Task: estimate the optB88-vdW result for La2ZrS5 [Pnma].
Answer: volume 22.0 Å³/atom
When it is measured, the volume is 21.71 Å³/atom (100 K, diffraction).

Q: What does revPBE+D3 give for Ir?
A: The volume is 14.0 Å³/atom.
In experiments on Ir (Fm-3m), the volume is 14.15 Å³/atom (diffraction).

Task: estimate the PET-OMat (a learned potential that was trained on PBE), at its own relaxed structure and not DFT's result for LaAu [Pnma].
Answer: volume 27.9 Å³/atom

Task: estimate the vdW-DF3-opt2 result for tetragonal RhGa3 [No. 136].
Answer: volume 17.6 Å³/atom
In the lab, RhGa3 (Cmc21) shows a volume of 15.56 Å³/atom (diffraction).

Q: What does rVV10 give for cubic HfMo2 [No. 227]?
A: The volume is 18.4 Å³/atom.
In experiments on it, the volume is 17.90 Å³/atom (diffraction).

Q: What does GGA-PBEsol give for wurtz-kesterite Li2ZnSnSe4?
A: The volume is 24.4 Å³/atom.
Experiment gives it a volume of 24.45 Å³/atom (296 K, diffraction).

Task: estimate the B3LYP result for alpha-Bi2O3 [P21/c].
Answer: volume 18.1 Å³/atom
In experiments on it, the volume is 16.51 Å³/atom (diffraction).

Q: What does PET-OMat (a learned potential that was trained on PBE), at its own relaxed structure and not DFT's give for Ru2Si3 [Pbcn]?
A: The volume is 14.0 Å³/atom.
When it is measured, the volume is 13.45 Å³/atom (diffraction).

Q: What does PBE+D3 give for Na3As-type Na3Sb?
A: The volume is 27.8 Å³/atom.
As measured, it has a volume of 29.48 Å³/atom (diffraction).

Q: What does BLYP give for chalcopyrite ZnSiAs2 [I-42d]?
A: The volume is 23.4 Å³/atom.

Task: estimate the HSEsol result for tetragonal CuFeSe2 [No. 111].
Answer: volume 21.6 Å³/atom
Experimentally, CuFeSe2 (P-42c) has a volume of 21.12 Å³/atom (diffraction).

Task: estimate the r²SCANh result for η-TiNi3 [No. 194].
Answer: volume 11.3 Å³/atom
When it is measured, the volume is 11.67 Å³/atom (diffraction).

Task: estimate the rVV10 result for A15 Mo3Ga [Pm-3n].
Answer: volume 15.7 Å³/atom
When it is measured, the volume is 15.05 Å³/atom (45 K, diffraction).

Q: What does revPBE give for CsBi3Se5 [Pnma]?
A: The volume is 35.9 Å³/atom.
In experiments on CsBi3Se5 (Pnma), the volume is 32.86 Å³/atom (293 K, diffraction).

Task: estimate the RPBE result for chalcopyrite LiGaTe2.
Answer: volume 32.2 Å³/atom

Q: What does GGA-PBEsol give for alpha-Bi2Te3?
A: The volume is 34.0 Å³/atom.
When it is measured, the volume is 33.95 Å³/atom (diffraction).